Calculated properties

Ag2As2O7 in Fd-3m, cubic was studied in HSE06, where its largest sphere-integrated Ag moment magnitude equals 0.49 μ_B. Within HSE06, Ba3NiRuSbO9 in P-3m1 is found to have a largest sphere-integrated Ni moment magnitude of 1.74 μ_B, a largest sphere-integrated Ru moment magnitude of 1.50 μ_B and a largest sphere-integrated O moment magnitude of 0.26 μ_B. CuCsBr3 in C2221, orthorhombic was studied in HSE06, where its largest sphere-integrated Cu moment magnitude equals 0.54 μ_B and its largest sphere-integrated Br moment magnitude equals 0.16 μ_B. Within HSE06, Cr3SbP4O16 in Pm, monoclinic is found to have a largest sphere-integrated Cr moment magnitude of 2.46 μ_B. Mn8Ca5Sr3O21 in P1, triclinic was studied in HSE06, where its largest sphere-integrated Mn moment magnitude equals 3.29 μ_B and its largest sphere-integrated O moment magnitude equals 0.13 μ_B. Within HSE06, MoUMg2O6 in R3, rhombohedral is found to have a largest sphere-integrated Mo moment magnitude of 1.71 μ_B and a largest sphere-integrated U moment magnitude of 1.00 μ_B. ordered spinel Mn3NiLi2O8 was studied in HSE06, where its largest sphere-integrated Mn moment magnitude equals 2.64 μ_B and its largest sphere-integrated Ni moment magnitude equals 1.67 μ_B. When it is measured, the ordered moment is 2.8 μB (cation-ordered cubic spinel, for Mn, 5 K, neutron powder diffraction) and the ordered moment is 1.6 μB (for Ni, at 5 K, by neutron diffraction, on a powder). ZrCrO4 in P2/c, monoclinic was studied in HSE06, where its largest sphere-integrated Cr moment magnitude equals 1.66 μ_B. SnCrBa2O6 in I4/mmm, tetragonal was studied in HSE06, where its largest sphere-integrated Cr moment magnitude equals 1.72 μ_B. VZrO4 in Cmmm, orthorhombic was studied in HSE06, where its largest sphere-integrated V moment magnitude equals 0.82 μ_B. Within HSE06, CuCa5O6 in C2/m, monoclinic is found to have a largest sphere-integrated Cu moment magnitude of 0.74 μ_B. Within HSE06, Fe2MgO4 in Cmcm, orthorhombic is found to have a largest sphere-integrated Fe moment magnitude of 3.96 μ_B and a largest sphere-integrated O moment magnitude of 0.30 μ_B. Experiment gives Fe2MgO4 (spinel, Fd-3m) an ordered moment of 3.89 μB (for Fe, Fe3+ on tetrahedral A site, 14 mol% Mg on A sites, neutron diffraction). Cd2AgRb3F9 in P-3m1, trigonal was studied in HSE06, where its largest sphere-integrated Ag moment magnitude equals 0.64 μ_B. Within HSE06, TaNb3(PO4)6 in R3 is found to have a largest sphere-integrated Nb moment magnitude of 0.49 μ_B. Within HSE06, CaMnO5As in P212121, orthorhombic is found to have a largest sphere-integrated Mn moment magnitude of 3.28 μ_B. Within HSE06, LaFe2Br8 in Cm is found to have a largest sphere-integrated Fe moment magnitude of 3.89 μ_B and a largest sphere-integrated Br moment magnitude of 0.19 μ_B. Mn3B2O6 in Pnnm, orthorhombic was studied in HSE06, where its largest sphere-integrated Mn moment magnitude equals 4.26 μ_B. UIn2NaI6 in R3, rhombohedral was studied in HSE06, where its largest sphere-integrated U moment magnitude equals 2.85 μ_B. CeRu4As12 in Im-3 was studied in HSE06, where its largest sphere-integrated Ce moment magnitude equals 1.01 μ_B. Within HSE06, MnP4O11 in P-1, triclinic is found to have a largest sphere-integrated Mn moment magnitude of 4.28 μ_B. ZnHg3Rb2F12 in R-3m, rhombohedral was studied in HSE06, where its largest sphere-integrated Hg moment magnitude equals 0.20 μ_B and its largest sphere-integrated F moment magnitude equals 0.12 μ_B. Within HSE06, FeHgHF6 in P1, triclinic is found to have a largest sphere-integrated Fe moment magnitude of 4.04 μ_B and a largest sphere-integrated F moment magnitude of 0.12 μ_B. NaAgMnBr4 in Imma was studied in HSE06, where its largest sphere-integrated Mn moment magnitude equals 4.45 μ_B. Within HSE06, Mn3Fe2SnP6O24 in P1, triclinic is found to have a largest sphere-integrated Fe moment magnitude of 3.50 μ_B and a largest sphere-integrated Mn moment magnitude of 3.29 μ_B.